HgMg3S3Se (space group P3m1) by r²SCAN => elastic constant C33 93.26 GPa, elastic constant C44 15.82 GPa, Poisson's ratio (Voigt–Reuss–Hill average) 0.354, longitudinal wave velocity of the polycrystalline aggregate 4.598 km/s, transverse acoustic velocity vT in polycrystalline form 2.183 km/s, Debye temperature ΘD from the average sound velocity 252.5 K
ordered Cd0.5Zn0.5Se (space group P3m1) by GGA-PBEsol => elastic constant C33 105.8 GPa, elastic constant C44 16.78 GPa
Be (space group P63/mmc) by r²SCAN => elastic constant C33 397.3 GPa, elastic constant C44 176.5 GPa, Poisson's ratio (Voigt–Reuss–Hill average) 0.042, longitudinal wave velocity of the polycrystalline aggregate 13.48 km/s, transverse acoustic velocity vT in polycrystalline form 9.317 km/s, Debye temperature ΘD from the average sound velocity 1514 K; vs measured: C33 = 336.4 GPa (hcp, single crystal, 298 K), C44 = 162.5 GPa (hcp, single crystal, 298 K), Poisson's ratio = 0.08, longitudinal speed of sound = 12720 m/s (hcp, 293 K), transverse speed of sound = 8880 m/s (293 K), Debye temperature = 1440 K (hcp, low-temperature value)
GeSnPCl (space group R3m) by GGA-PBEsol => elastic constant C33 66.46 GPa, elastic constant C44 32.96 GPa
SrAlSn (space group P63/mmc) by GGA-PBEsol => elastic constant C33 49.52 GPa, elastic constant C44 37.64 GPa, Poisson's ratio (Voigt–Reuss–Hill average) 0.202, longitudinal wave velocity of the polycrystalline aggregate 4.287 km/s, transverse acoustic velocity vT in polycrystalline form 2.619 km/s, Debye temperature ΘD from the average sound velocity 284.6 K
ordered Hg0.5Zn0.5S (space group P63mc) by DFT-LDA => elastic constant C33 133.8 GPa, elastic constant C44 21.91 GPa, Poisson's ratio (Voigt–Reuss–Hill average) 0.353, longitudinal wave velocity of the polycrystalline aggregate 4.051 km/s, transverse acoustic velocity vT in polycrystalline form 1.929 km/s, Debye temperature ΘD from the average sound velocity 232.2 K
HfV5N6 (space group P-6m2) by GGA-PBEsol => elastic constant C33 715.0 GPa, elastic constant C44 172.5 GPa, Poisson's ratio (Voigt–Reuss–Hill average) 0.249, longitudinal wave velocity of the polycrystalline aggregate 8.579 km/s, transverse acoustic velocity vT in polycrystalline form 4.957 km/s, Debye temperature ΘD from the average sound velocity 792.6 K
Ta2MoN3 (space group P-6m2) by GGA-PBEsol => elastic constant C33 758.4 GPa, elastic constant C44 170.8 GPa, direction-averaged Drude plasma frequency 4.006 eV, in-plane Drude plasma frequency 4.344 eV, intraband plasma energy for polarisation parallel to the c axis 3.225 eV, (ρλ)_avg over directions 12.16 10⁻¹⁶ Ω m²
AlBN2 (space group P3m1) by DFT-LDA => elastic constant C33 672.7 GPa, elastic constant C44 128.6 GPa
PbAl2Te4 (space group I422) by GGA-PBEsol => elastic constant C33 80.83 GPa, elastic constant C44 20.21 GPa, Poisson's ratio (Voigt–Reuss–Hill average) 0.286, longitudinal wave velocity of the polycrystalline aggregate 3.017 km/s, transverse acoustic velocity vT in polycrystalline form 1.652 km/s, Debye temperature ΘD from the average sound velocity 174.8 K
ordered Ge0.5Sn0.5O (space group P4mm) by vdW-DF-cx => elastic constant C33 38.77 GPa, elastic constant C44 25.01 GPa, Poisson's ratio (Voigt–Reuss–Hill average) 0.276
GeSi5 (space group P3m1) by r²SCAN => elastic constant C33 200.2 GPa, elastic constant C44 61.42 GPa, Poisson's ratio (Voigt–Reuss–Hill average) 0.208, HV (empirical estimate) 10.21 GPa, longitudinal wave velocity of the polycrystalline aggregate 7.986 km/s, transverse acoustic velocity vT in polycrystalline form 4.849 km/s
epsilon-Ti2N (space group P42/mnm) by GGA-PBEsol => elastic constant C33 459.5 GPa, elastic constant C44 149.3 GPa, Poisson's ratio (Voigt–Reuss–Hill average) 0.258, longitudinal wave velocity of the polycrystalline aggregate 8.777 km/s, transverse acoustic velocity vT in polycrystalline form 5.015 km/s, Debye temperature ΘD from the average sound velocity 724.1 K
Se (space group P3121) by DFT-LDA => elastic constant C33 119.2 GPa, elastic constant C44 48.31 GPa, Poisson's ratio (Voigt–Reuss–Hill average) 0.234, longitudinal wave velocity of the polycrystalline aggregate 3.583 km/s, transverse acoustic velocity vT in polycrystalline form 2.112 km/s, Debye temperature ΘD from the average sound velocity 245.4 K; vs measured: C33 = 74.1 GPa (hexagonal, single crystal, 300 K), C44 = 14.8 GPa (trigonal, single crystal, 298 K), Poisson's ratio = 0.27 (from measured elastic constants, ultrasonic), longitudinal speed of sound = 3350 m/s, or 3.35 km/s (293 K), Debye temperature = 150 K (hexagonal, determined at low temperature); Se (amorphous): transverse speed of sound = 0.96 km/s (290 K)
ReSTe (space group P-6m2) by PBE+D3(BJ) => elastic constant C33 69.41 GPa, elastic constant C44 26.75 GPa, Poisson's ratio (Voigt–Reuss–Hill average) 0.299
ScInGa2O6 (space group R3) by GGA-PBEsol => elastic constant C33 273.0 GPa, elastic constant C44 73.10 GPa, Poisson's ratio (Voigt–Reuss–Hill average) 0.320, longitudinal wave velocity of the polycrystalline aggregate 7.072 km/s, transverse acoustic velocity vT in polycrystalline form 3.639 km/s, Debye temperature ΘD from the average sound velocity 546.5 K
YAlO3 (space group R3m) by GGA-PBE => elastic constant C33 282.1 GPa, elastic constant C44 112.0 GPa, Poisson's ratio (Voigt–Reuss–Hill average) 0.303, longitudinal wave velocity of the polycrystalline aggregate 7.763 km/s, transverse acoustic velocity vT in polycrystalline form 4.127 km/s, Debye temperature ΘD from the average sound velocity 598.6 K; vs measured: YAlO3 (Pnma): longitudinal speed of sound = 8.127 km/s (isotropic value from measured K); YAlO3 (perovskite structure, Pnma): transverse speed of sound = 4.57 km/s (polycrystal)
geikielite (MgTiO3) by r2SCAN+D3(BJ) => elastic constant C33 288.2 GPa, elastic constant C44 89.49 GPa, Poisson's ratio (Voigt–Reuss–Hill average) 0.274, longitudinal wave velocity of the polycrystalline aggregate 8.923 km/s, transverse acoustic velocity vT in polycrystalline form 4.975 km/s, Debye temperature ΘD from the average sound velocity 762.5 K; vs measured: longitudinal speed of sound = 8.38 km/s (ilmenite structure, polycrystal), transverse speed of sound = 4.49 km/s (ilmenite structure, polycrystal), Debye temperature = 687 K (from elastic constants, from the density and sound velocities measured by Liebermann)
Na2MgPbO4 (space group I-4m2), at 3 GPa by GGA-PBEsol => elastic constant C33 163.2 GPa, elastic constant C44 67.59 GPa
WMoTe4 (space group P-6m2) by rev-vdW-DF2 => elastic constant C33 46.53 GPa, elastic constant C44 20.77 GPa, Poisson's ratio (Voigt–Reuss–Hill average) 0.185
ordered Ga0.75Al0.25Sb (space group P-4m2) by GGA-PBEsol => elastic constant C33 81.16 GPa, elastic constant C44 38.67 GPa, Poisson's ratio (Voigt–Reuss–Hill average) 0.255, HV (empirical estimate) 4.652 GPa, longitudinal wave velocity of the polycrystalline aggregate 4.230 km/s, transverse acoustic velocity vT in polycrystalline form 2.426 km/s
Sc2AlN3 (space group P-3m1) by PW91 => elastic constant C33 457.2 GPa, elastic constant C44 133.8 GPa, Poisson's ratio (Voigt–Reuss–Hill average) 0.213, longitudinal wave velocity of the polycrystalline aggregate 9.771 km/s, transverse acoustic velocity vT in polycrystalline form 5.899 km/s, Debye temperature ΘD from the average sound velocity 885.9 K
Cu2InGaO4 (space group P-3m1) by GGA-PBEsol => elastic constant C33 414.1 GPa, elastic constant C44 22.59 GPa
ZnSiO3 (space group R32) by GGA-PBEsol => elastic constant C33 432.1 GPa, elastic constant C44 86.63 GPa, Poisson's ratio (Voigt–Reuss–Hill average) 0.332, longitudinal wave velocity of the polycrystalline aggregate 8.117 km/s, transverse acoustic velocity vT in polycrystalline form 4.068 km/s, Debye temperature ΘD from the average sound velocity 655.3 K
defect chalcopyrite CdGa2Te4 (space group I-4) by GGA-PBEsol => elastic constant C33 47.23 GPa, elastic constant C44 25.27 GPa, Poisson's ratio (Voigt–Reuss–Hill average) 0.259, longitudinal wave velocity of the polycrystalline aggregate 3.050 km/s, transverse acoustic velocity vT in polycrystalline form 1.739 km/s, Debye temperature ΘD from the average sound velocity 182.4 K
GeSi4 (space group R-3m) by GGA-PBEsol => elastic constant C33 184.5 GPa, elastic constant C44 54.08 GPa
AuLiI2 (space group R3m) by GGA-PBEsol => elastic constant C33 28.28 GPa, elastic constant C44 4.55 GPa, Poisson's ratio (Voigt–Reuss–Hill average) 0.392, longitudinal wave velocity of the polycrystalline aggregate 2.347 km/s, transverse acoustic velocity vT in polycrystalline form 0.991 km/s, Debye temperature ΘD from the average sound velocity 104.6 K
BaPd5 (space group P6/mmm), at the lattice parameters of CaPd5 by GGA-PBEsol => elastic constant C33 277.2 GPa, elastic constant C44 65.08 GPa, Poisson's ratio (Voigt–Reuss–Hill average) 0.334, longitudinal wave velocity of the polycrystalline aggregate 4.897 km/s, transverse acoustic velocity vT in polycrystalline form 2.446 km/s, Debye temperature ΘD from the average sound velocity 314.8 K
ScGaAlN3 (space group P3m1) by GGA-PBEsol => elastic constant C33 350.6 GPa, elastic constant C44 27.66 GPa
SiSn (space group P63mc) by r²SCAN => elastic constant C33 145.2 GPa, elastic constant C44 34.05 GPa, Poisson's ratio (Voigt–Reuss–Hill average) 0.227, HV (empirical estimate) 6.404 GPa, longitudinal wave velocity of the polycrystalline aggregate 5.175 km/s, transverse acoustic velocity vT in polycrystalline form 3.074 km/s
PbC3 (space group P-4m2), at the lattice parameters of GeC3 by rev-vdW-DF2 => elastic constant C33 705.5 GPa, elastic constant C44 157.1 GPa, Poisson's ratio (Voigt–Reuss–Hill average) 0.358, longitudinal wave velocity of the polycrystalline aggregate 7.324 km/s, transverse acoustic velocity vT in polycrystalline form 3.446 km/s, Debye temperature ΘD from the average sound velocity 560.4 K
wurtzite CdTe by r2SCAN+D3(BJ) => elastic constant C33 72.00 GPa, elastic constant C44 11.23 GPa, Poisson's ratio (Voigt–Reuss–Hill average) 0.356, longitudinal wave velocity of the polycrystalline aggregate 3.230 km/s, transverse acoustic velocity vT in polycrystalline form 1.526 km/s, Debye temperature ΘD from the average sound velocity 156.8 K; vs measured: CdTe (F-43m): longitudinal speed of sound = 3.08 km/s; CdTe (cubic, F-43m): Debye temperature = 162 K (300 K); CdTe (zincblende, F-43m): Poisson's ratio = 0.41, transverse speed of sound = 1.7 km/s (300 K)